DFT results

DFT-PBEsol predicts that Cd2HgS2Te(11-20) surface in #156 (film thickness 4.3 Å) has a theoretical direct band gap of 1.730 eV.
As measured, BN (hexagonal (h-BN), P63/mmc) has a smallest direct gap of 6.45 eV (film, doped, 300 K, photocurrent excitation spectroscopy). DFT-HSE06 gives a 2D form of BN in #187 (1-layer slab) a theoretical direct band gap of 6.080 eV.
revTPSS gives HfZrO4(001) surface in #14 (film thickness 8.0 Å) a theoretical direct band gap of 3.608 eV.
When bulk InSb (F-43m) is measured, the band gap is 0.17 eV (298 K, direct). DFT-PBEsol gives the (110) surface of zinc-blende InSb in F-43m (4.6 Å film) a theoretical direct band gap of 1.320 eV.
Experimentally, GaSe (R3m) has a band gap of 2.3 eV (film, doped, 3 layers, 77 K, Scanning tunnelling spectroscopy). r2SCAN+rVV10 predicts that a sheet of gamma-GaSe in R3m (2 layers) has a theoretical direct band gap of 1.953 eV.
HSE06@PBE gives α-CdSO4(100) surface (film thickness 6.5 Å) a theoretical direct band gap of 5.205 eV.
DFT-HSE06 predicts that TiSiC2(11-20) surface in #156 (film thickness 4.9 Å) has a theoretical direct band gap of 1.315 eV.
HSE06@PBE predicts that gamma-Y2Si2O7(010) surface in #14 (film thickness 5.4 Å) has a theoretical direct band gap of 5.426 eV.
DFT-r2SCAN gives zinc-blende TiC a theoretical direct band gap of 0.672 eV.
MS2 gives a (110) surface slab of CdSe (≈13 Å thick, Se → Te substitution at the outermost Se sites) a theoretical direct band gap of 1.101 eV.
Measurements on YNbO4 (C2/c) find a band gap of 4.4 eV (transmittance). HSE06@PBE predicts that YNbO4 in #13 has a theoretical direct band gap of 5.741 eV.
Measurements on ZnSnP2 (I-42d) find a band gap of 1.45 eV (chalcopyrite). DFT-PBE predicts that chalcopyrite ZnSnP2 has a theoretical direct band gap of 0.924 eV.
Experiment gives Sb4S3Se3 (alloy, Pnma) a band gap of 1.33 eV (nanostructure, optical absorption). rev-vdW-DF2 predicts that a sheet of Sb4S3Se3 in Pmc21 (1 layer) has a theoretical direct band gap of 1.133 eV.
Experiment gives bulk Ag3PS4 (Pmn21) an optical gap of 2.43 eV (at room temperature, by diffuse reflectance). HSE06@PBE gives the (100) surface of Ag3PS4 in Pmn21 (7.5 Å film) a theoretical direct band gap of 3.302 eV.
DFT-PBE predicts that LiSbTe2(11-20) surface in #164 (film thickness 8.5 Å) has a theoretical direct band gap of 0.657 eV.
In the lab, bulk Sb2Se3 (orthorhombic, Pnma) shows a smallest direct gap of 1.17 eV (298 K). PBE+D3(BJ) gives a 2D form of Sb2Se3 in #62 (2 monolayers) a theoretical direct band gap of 0.877 eV.
As measured, TiO2 (anatase, I41/amd) has a smallest direct gap of 3.5 eV. DFT-HSE06 predicts that TiO2-II in Pbcn has a theoretical direct band gap of 4.190 eV.
Experiment gives bulk AlAs (F-43m) a smallest direct gap of 3.0 eV (298 K). GLLB-SC gives AlAs(001) surface in #205 (film thickness 3.5 Å) a theoretical direct band gap of 3.793 eV.
Experiment gives MgZnO2 (alloy, P63mc) a band gap of 4.5 eV (film). DFT-HSE06 predicts that MgZnO2(110) surface in #123 (film thickness 12.7 Å) has a theoretical direct band gap of 4.360 eV.
DFT-HSE06 predicts that SiSn(100) surface in #51 (H-terminated 4.1 Å slab) has a theoretical direct band gap of 2.650 eV.
HSE06@PBE predicts that NbSeSBr2 in C2/m has a theoretical direct band gap of 1.799 eV.
Experimentally, GaP0.5As0.5 (alloy, F-43m) has a smallest direct gap of 2.04 eV (polycrystal, 1e+17 carriers per cm³, 300 K, electroreflectance). DFT-PBEsol gives Ga2PAs(11-20) surface in #156 (film thickness 5.9 Å) a theoretical direct band gap of 1.326 eV.
HSE06@PBE predicts that Ge2Sb4SeTe7 in Cm (remark: doubtful: the step to a band edge, which was taken from another method's bands, may not hold here) has a theoretical direct band gap of 0.426 eV.
PBE+D3(BJ) predicts that a 2D form of Bi2Sb2S3Te2Se in #8 (2 monolayers) has a theoretical direct band gap of 0.462 eV.
DFT-PBE predicts that BaSrO2 in #123 has a theoretical direct band gap of 2.329 eV.
Experimentally, CuInSe2 (I-42d) has a band gap of 1.02 eV (chalcopyrite, 300 K). DFT-r2SCAN gives chalcopyrite CuInSe2 (remark: doubtful: the gap is so narrow that the bands may be crossed or inverted) a theoretical direct band gap of 0.041 eV.
As measured, SiO2 (P42/mnm) has an optical gap of 8.75 eV (single crystal, 290 K, optical absorption threshold). HSE06@PBE gives SiO2 in #82 a theoretical direct band gap of 7.469 eV.
DFT-HSE06 gives a 2D form of Sn3SeS5 in #146 (1-layer slab) a theoretical direct band gap of 2.495 eV.
PBEsol+D3 predicts that a 2D form of Mg2SnBr6 in #12 (1-layer slab) has a theoretical direct band gap of 3.185 eV.
Experimentally, MgSe (F-43m) has a band gap of 4.05 eV (zinc blende, 300 K). DFT-PBEsol gives zinc-blende MgSe a theoretical direct band gap of 2.531 eV.
DFT-r2SCAN gives K2CdZnBi2(11-20) surface in #187 (film thickness 9.6 Å) a theoretical direct band gap of 0.869 eV.
PBE+D2 gives a 2D form of InGaS2 in #156 (1-layer slab) a theoretical direct band gap of 2.109 eV.